Computed values

When FeCr₂S₄ (iron chromium sulfide) (C2/m, monoclinic) is calculated with DFT (PBE), the formation energy is -0.63 eV/atom. Experimentally, FeCr2S4 (Fd-3m) has a formation enthalpy of -488 kJ/mol, or -0.723 eV per atom (at 298 K, by galvanic cell measurements).
When ScNiAl (P-62m) (no spin) is calculated with r2SCAN meta-GGA, the formation energy is -0.64 eV/atom.
We ran r²SCANh on AgAuO2 (P21/c) and found that its formation energy is -0.18 eV/atom.
We ran r2SCAN meta-GGA on HfTi₃Ni₄ intermetallic (Pm, monoclinic) and found that its formation energy is -0.41 eV/atom.
We ran DFT (PBE) on YbPtIn₂ intermetallic (Cmcm, orthorhombic) and found that its formation energy is -0.69 eV/atom.
When chalcopyrite copper indium telluride is calculated with r2SCAN meta-GGA, the formation energy is -0.37 eV/atom. Measurements on it find a formation enthalpy of -107.1 kJ/mol.
When the sodium barium antimonide Na₂BaSb₂ (I4/mmm, tetragonal) is calculated with r²SCAN+rVV10, the formation energy is -0.80 eV/atom.
We ran r2SCAN meta-GGA on the rubidium tin telluride Rb₂SnTe₅ (I4/mcm, tetragonal) and found that its formation energy is -0.66 eV/atom.
We ran r²SCAN+rVV10 on ThOBr (P4/nmm, tetragonal) and found that its formation energy is -2.77 eV/atom.
When GdRuPO (P4/nmm, tetragonal) is calculated with r2SCAN meta-GGA, the formation energy is -2.20 eV/atom.
When YGeSi (Cmcm, orthorhombic) is calculated with r2SCAN meta-GGA, the formation energy is -0.60 eV/atom.
We ran r2SCAN meta-GGA on the lanthanum gallium chloride La₃Ga₄Cl (I4/mcm, tetragonal) and found that its formation energy is -1.15 eV/atom.
We ran r2SCAN meta-GGA on the europium beryllium aluminum oxide EuBe₃Al₂O₇ (Cm, monoclinic) and found that its formation energy is -3.08 eV/atom.
We ran r²SCAN+rVV10 on the nickel uranium oxide Ni₂UO₆ (P312, trigonal) and found that its formation energy is -2.02 eV/atom.
We ran r²SCAN+rVV10 on Ho₅O₅Br₃Cl₂ (C2/m, monoclinic) and found that its formation energy is -3.40 eV/atom.
We ran DFT (PBE) on the scandium telluride Sc₃Te (Pm3̄m, cubic) and found that its formation energy is -0.40 eV/atom.
When δ2-molybdenum mononitride is calculated with DFT (PBE), the formation energy is -0.39 eV/atom. As measured, MoN (phase not stated) has a formation enthalpy of -70 kJ/mol.
We ran r2SCAN meta-GGA on NaLu₂HF₆ (Cm, monoclinic) and found that its formation energy is -3.54 eV/atom.
When the lithium lutetium copper arsenide Li₇Lu₃Cu₂As₆ (P31m, trigonal) is calculated with r2SCAN meta-GGA, the formation energy is -1.00 eV/atom.
When RbFeO(SO4) (Pna21) is calculated with r2SCAN meta-GGA, the formation energy is -1.75 eV/atom.
When the potassium sodium telluride KNaTe₂ (Pmma, orthorhombic) is calculated with r²SCAN+rVV10, the formation energy is -0.89 eV/atom.
We ran r2SCAN meta-GGA on Cs₂GeBr₂Cl₂ (I4/mmm, tetragonal) and found that its formation energy is -1.57 eV/atom.
When the thorium uranium telluride ThUTe₂ (P4/mmm, tetragonal) is calculated with DFT (PBE), the formation energy is -0.75 eV/atom.
We ran r²SCAN+rVV10 on DyB₃O₆ (dysprosium metaborate) (C2/c, monoclinic) and found that its formation energy is -3.03 eV/atom.
We ran r2SCAN meta-GGA on KNi2Sn5As3 (R3m) and found that its formation energy is -0.16 eV/atom.
We ran r²SCAN+U on Cs2Cr2Cl5F (Cc) and found that its formation energy is -1.96 eV/atom.
We ran DFT (PBE) on Co₂Te₃S₁₅ (R3, rhombohedral) and found that its formation energy is -0.06 eV/atom.
We ran r2SCAN meta-GGA on the potassium cobalt oxide KCoO₂ (P4/nmm, tetragonal) and found that its formation energy is -1.46 eV/atom.
We ran r2SCAN meta-GGA on the thallium tin sulfide Tl₂Sn₂S₅ (C2/c, monoclinic) and found that its formation energy is -0.50 eV/atom.
When the barium palladium hydride BaPdH₃ (Pm3̄m, cubic) is calculated with r2SCAN meta-GGA, the formation energy is -0.54 eV/atom.
When Eu2SiN3H (Immm) is calculated with r2SCAN meta-GGA, the formation energy is -0.95 eV/atom.
When FeTiO(PO4) (C2/c) is calculated with r²SCAN+U, the formation energy is -2.55 eV/atom.